BLYP run on Hf1 N1 Ti1 (space group Pmn2₁) finished: theoretical band gap = 0.00 eV
rev-vdW-DF2 run on WSeTe (space group P-3m1), sheet, 4 layers finished: theoretical band gap = 0.70 eV
GGA-PBEsol run on Cu3 Sn1, thin (0001)-oriented layer, approx. thickness 9 Å, Ga instead of the outermost Sn finished: theoretical band gap = 0.00 eV
HSE run on 2H-PbI2 (space group P-3m1) finished: theoretical band gap = 2.89 eV; vs experiment: band gap = 2.57 eV (hexagonal)
B3LYP run on thortveitite-type cadmium pyrovanadate(110) surface, slab thickness = 11.1 Å finished: theoretical band gap = 4.40 eV
HSE run on Ge3 Se3 Sn1 Te1 (space group Pm) finished: theoretical band gap = 1.07 eV
HSE06@PBE run on Janus SnSSe (space group P3m1), sheet, 4 layers finished: theoretical band gap = 1.07 eV; vs experiment: SnSSe (alloy, P-3m1): band gap = 1.59 eV (nanostructure, diffuse reflectance)
GGA-PBE run on As2 Cu1 Y1(100) surface (space group P4/nmm), slab thickness = 3.9 Å finished: theoretical band gap = 0.00 eV
PBE+D3(BJ) run on Sb4 Se1 Te5 (space group P2/m), two-dimensional crystal, 1L finished: theoretical band gap = 0.63 eV
B3LYP+D3(BJ) run on Hf1 K2 S6 Sb2(101̄0) surface (space group P3̄), slab thickness = 17.6 Å finished: theoretical band gap = 2.70 eV
GGA-PBEsol run on Se1 Sn5 Te4 (space group R3̄m) finished: theoretical band gap = 0.00 eV
r²SCAN run on fcc palladium(111) surface, slab thickness = 17.9 Å finished: theoretical band gap = 0.00 eV; vs experiment: bulk Pd (Fm-3m): band gap = 0 eV (a metal, no gap)
HSE06@PBE run on MgZnTe2 (space group P3m1), (11-20) surface, 8.8 Å film finished: theoretical band gap = 3.07 eV
HSE run on chalcopyrite CdSnAs2 (space group I-42d), (110) surface, 6.5 Å film finished: theoretical band gap = 0.75 eV; vs experiment: bulk CdSnAs2 (chalcopyrite, I-42d): band gap = 0.26 eV
PBE0@PBE run on 4H-SnS2 (space group P63mc), sheet, 3 layers finished: theoretical band gap = 2.85 eV; vs experiment: bulk SnS2 (4-layer polytype, P63mc): band gap = 2.22 eV (optical absorption)
LDA run on HfO₂ (hafnia) (space group Pca2₁), (010) slab, slab thickness = 15.1 Å finished: theoretical band gap = 3.40 eV; vs experiment: bulk HfO2 (monoclinic, P21/c): band gap = 5.8 eV
GGA-PBEsol run on NbFeCoSi (space group F-43m), (110) surface, 4.1 Å film finished: theoretical band gap = 0.00 eV
GGA-PBEsol run on hexagonal hafnium diboride(112̄0) surface, slab thickness = 7.8 Å finished: theoretical band gap = 0.00 eV; vs experiment: bulk HfB2 (P6/mmm): band gap = 0 eV (a metal, no gap)
GGA-PBEsol run on Cd2TeSe (space group Pmc21) finished: theoretical band gap = 0.45 eV
HSE06@PBE run on Al5 Ga1 N6(101̄0) surface (space group P31m), slab thickness = 9.4 Å finished: theoretical band gap = 4.03 eV
HSEsol run on Ge2 Se3 Sn1 (space group Cm) finished: theoretical band gap = 0.41 eV
LDA run on w-BN (space group P63mc), (11-20) surface, 8.9 Å film finished: theoretical band gap = 3.71 eV; vs experiment: bulk BN (hexagonal, P63/mmc): band gap = 5.97 eV (bulk)
r²SCAN run on Bi (bismuth), thin (0001)-oriented layer, slab thickness of about 8 Å finished: theoretical band gap = 0.00 eV
GGA-PBEsol run on CrHf2CN2 (space group P3m1), (11-20) surface, 7.9 Å film finished: theoretical band gap = 0.00 eV
rSCAN run on 3R-tungsten disulfide (space group R3m) finished: theoretical band gap = 1.02 eV; vs experiment: optical gap = 2.07 eV (3R)
PBE0@PBE run on Al1 Ga1 N2(010) surface (space group Cm), slab thickness = 6.3 Å finished: theoretical band gap = 4.21 eV
r2SCANh+D4 run on As1 Ga3 Sb2(110) surface (space group Cmc2₁), slab thickness = 12.4 Å finished: theoretical band gap = 1.50 eV
GGA-PBE run on Co2GaAl (space group P4/mmm), (110) surface, 6.1 Å film finished: theoretical band gap = 0.00 eV
GGA-PBEsol run on Ge1 Hf2 O8 Si1 (space group Pm) finished: theoretical band gap = 2.59 eV
GGA-PBE run on FeTe₂ (iron ditelluride), thin (010)-oriented layer, approx. thickness 9 Å, Se instead of the outermost Te finished: theoretical band gap = 0.00 eV
GGA-PBEsol run on Au2 Cu1 Sn1(110) surface (space group P4mm), slab thickness = 7.5 Å finished: theoretical band gap = 0.00 eV
r²SCAN run on rock-salt MgSe (space group Fm-3m), (001) surface, 13.6 Å film finished: theoretical band gap = 2.46 eV; vs experiment: bulk MgSe (zincblende, F-43m): band gap = 4.0 eV